First-principles data

PBE predicts that 2H-silicon carbide (space group P6$_{3}$mc, #186) has a computed smallest direct gap of 3.989 eV. In the lab, SiC (3C, F-43m) shows a smallest direct gap of 6.0 eV (298 K).

BLYP predicts that AlB2-type yttrium diboride (space group P6/mmm, #191) (at 6 GPa) has a volume of 12.0 Å³ per atom. Experiment gives YB2 (P6/mmm) at ambient pressure a volume of 11.98 Å³/atom (diffraction).

r2SCAN gives B$_{4}$As$_{3}$N (space group P$\bar{4}$3m, #215) a volume of 11.5 Å³ per atom.

r2SCAN+rVV10 predicts that NiAs-type rhodium monotelluride has a density of states within about 0.2 eV of the Fermi level of 0.565 states/eV per atom and a mean Fermi velocity of 5.196 10⁵ m/s.

PBEsol predicts that lithium bifluoride (LiHF$_{2}$) (space group R$\bar{3}$m, #166) has a volume of 8.4 Å³ per atom.

GW (G₀W₀@PBEsol) gives ScInAlN$_{3}$ (space group P3m1, #156) (+3% uniaxial strain along [0001], other dimensions held) a computed band gap of 2.73 eV.

LDA gives LaRhSi$_{3}$ (space group I4mm, #107) an energy of formation of -0.90 eV per atom.

GW (G₀W₀@PBE) gives YAuO$_{2}$ (space group P6$_{3}$/mmc, #194) (on the lattice of ScAuO2) a computed band gap of 2.66 eV.

PBEsol gives B2 cesium iodide (remark: without LO-TO splitting) a top optical phonon of 59 cm⁻¹. Experiment gives it a highest zone-centre phonon of 63.71 cm⁻¹ (measured phonon dispersion).

PBEsol predicts that titanium orthosilicate (TiSiO$_{4}$) (space group F$\bar{4}$3m, #216) has a lowest optical phonon at the zone centre (negative if imaginary) of 17.80 cm⁻¹, a mean electronic relative permittivity of 2.597, a long-wavelength refractive index (mean over directions) of 1.612 and a birefringence (extraordinary less ordinary index) of 0.000.

PBEsol on HSE06 bands + SOC predicts that AlB2N2P (space group I-4m2) has a hole mobility at 300 K (in the basal plane) of 226.1 cm²/(V s), a hole mobility at 300 K (along c) of 84.60 cm²/(V s), a hole mobility at 300 K (in the strained plane, on average) of 226.1 cm²/(V s) and a hole mobility at 300 K (normal to the strained plane) of 84.60 cm²/(V s).

HSE06@PBE predicts that gold(I) sulfide (Au$_{2}$S) (space group Pn$\bar{3}$m, #224) has a computed smallest direct gap of 2.686 eV.

PBEsol gives K2PdBr4 (space group P4/mmm) (+3% uniaxial strain along [001], other dimensions held) an energy relative to the unstrained cell of 1.626 meV/atom and a uniaxial stress, positive in tension of 0.566 GPa.

r2SCAN gives InB$_{3}$N$_{4}$ (space group P$\bar{4}$3m, #215) a mean electron mass of 0.82 electron masses.

LDA predicts that hcp magnesium has a volume of 21.6 Å³ per atom. Measurements on it find a volume of 23.79 Å³/atom (diffraction).

r2SCAN gives TaVC2 (space group R3m) an energy of formation of -0.13 eV per atom.

r2SCAN predicts that Al$_{2}$BAs$_{3}$ (space group I$\bar{4}$m2, #119) (on the lattice of Al2BP3) has a computed smallest direct gap of 1.081 eV.

optB88-vdW predicts that Hf2VCN2 (space group P3m1) has a computed band gap of 0.00 eV.

GW (G₀W₀@PBE) predicts that rock-salt calcium telluride (space group Fm$\bar{3}$m, #225) (-1% biaxial strain in the (111) plane) has a computed smallest direct gap of 3.880 eV.

PBEsol gives CsCl-type ScRu an electron-phonon coupling constant λ of 0.425 and an electrons' mean free path at 300 K of 9.414 nm.

RPBE predicts that SnGeSSe (space group R3m, #160) (-1.5% biaxial strain in the (0001) plane) has a computed band gap of 0.50 eV.

rSCAN gives zinc-blende InP (space group F-43m) a mean electron mass of 0.07 electron masses. In the lab, it shows an electron mass of 0.077 m_e (zincblende, 300 K).

PBE predicts that fluorite-type AuGa$_{2}$ has a volume of 20.0 Å³ per atom. In the lab, it shows a volume of 18.57 Å³/atom (diffraction).

PBE+D3(BJ) predicts that cadmium chloride (CdCl$_{2}$) (space group R$\bar{3}$m, #166) (at 3 GPa) (remark: without LO-TO splitting) has a top optical phonon of 250 cm⁻¹.